DFT results

InAgSb2 [Pmm2] was studied in hybrid DFT (HSE06) (remark: doubtful: it relaxed to a cell whose proportions differ from the given one's by over 8%), where its formation energy equals 0.17 eV per atom.

Ca2Cu2AsSb [P-6m2] was studied in hybrid DFT (HSE06), where its bulk modulus equals 59 GPa.

Within PET-OMAD-S+D3(BJ) (machine-learned potential), InGa3Al2N6 [C222] is found to have a volume of 11.5 Å³ per atom.

Zr4Ti [R-3m] was studied in DFT (LDA), where its density of states within about 0.2 eV of the Fermi level equals 1.716 states/eV per atom.

MoSrF6 [C2/m] (-0.75% (100) biaxial strain) was studied in DFT-PBEsol, where its lattice constant a equals 7.002 Å, its lattice constant b equals 6.519 Å, its lattice constant c equals 5.413 Å, its density equals 4.256 g/cm³, its mean distance to the nearest neighbour equals 2.011 Å and its shortest distance from F to its first shell of neighbours equals 1.927 Å.

Ta2NbIn [P4/mmm] (on the lattice of Zr2NbIn) was studied in OFR2 (remark: doubtful), where its mean Fermi velocity equals 3.342 10⁵ m/s.

Within WC, AlIrO4 [Cmmm] is found to have a density of states within about 0.2 eV of the Fermi level of 0.397 states/eV per atom.

Within DFT (r2SCAN), Hf4GeSi [I422] is found to have a formation energy of -0.75 eV per atom.

SnAu2BaTe4 [I222] was studied in hybrid DFT (HSE06), where its calculated smallest direct gap equals 0.905 eV and its hole mass (harmonic mean over directions) equals 0.520 m_e.

Within optB88-vdW, CaBaN4 [C2] is found to have a calculated band gap of 0.00 eV.

Measurements on unstrained AlAgS2 (I-42d) find a band gap of 3.13 eV (single crystal, room-temperature gap). Within hybrid DFT (HSE06), AlAgS2 [P3m1] (+1.5% (11-20) biaxial strain) is found to have a calculated smallest direct gap of 2.934 eV.

Within MS2, BiAl2AsTe4 [P2/m] is found to have a volume of 26.2 Å³ per atom.

Mg3HgTe4 [P-43m] was studied in optB88-vdW, where its volume equals 35.0 Å³ per atom.

GaV4C2As [P-6m2] was studied in DFT-PBEsol, where its formation energy equals -0.61 eV per atom.

PdSe2F [C2221] was studied in DFT-PBEsol, where its elastic Debye temperature equals 180.3 K.

Within DFT (r2SCAN), RuRh4Co5 [P4/mmm] is found to have a lowest optical phonon at the zone centre (negative if imaginary) of 81.01 cm⁻¹.

Within PBEsol on HSE06 bands + spin-orbit coupling, Al2PSb [R3m] is found to have an electron mobility at 300 K (mean over directions) of 917.4 cm²/(V s), an electron mobility at 300 K (in the basal plane) of 1017 cm²/(V s), an electron mobility at 300 K (along c) of 718.3 cm²/(V s), an electron mobility at 300 K (in the strained plane, on average) of 1017 cm²/(V s) and an electron mobility at 300 K (normal to the strained plane) of 718.3 cm²/(V s).

Within DFT (r2SCAN), Ag2ScNaCl6 [R3] (ε_biax = +1.5% in the (0001) plane, all other strains zero) is found to have a mean distance to the nearest neighbour of 2.571 Å, a shortest distance from Ag to its first shell of neighbours of 2.655 Å and a longest distance from Ag to its first shell of neighbours of 2.991 Å.

Within DFT (LDA), Hf2TiTe6 [C2/m] (remark: doubtful: it includes the strain energy of another functional's geometry) is found to have a formation energy of -0.75 eV per atom.

Within TASK, SnCsTe2S [P1] is found to have a hole mass (harmonic mean over directions) of 0.740 m_e.

Within hybrid DFT (HSE06), AuPdTi2La [I4mm] (at the lattice parameters of LaTi2PdRh) is found to have a density of states within about 0.2 eV of the Fermi level of 0.635 states/eV per atom.

Within DFT (r2SCAN), B4PAsSb2 [Pmm2] (remark: without LO-TO splitting) is found to have a highest zone-center phonon frequency of 706 cm⁻¹.

Within HISS, CuSiSO2 [Pmc2_1] is found to have a net magnetic moment of 0.20 μB per atom.

Within DFT-PBEsol, Ag2CaSiTe4 [I-42m] is found to have a hole mass (harmonic mean over directions) of 0.398 m_e.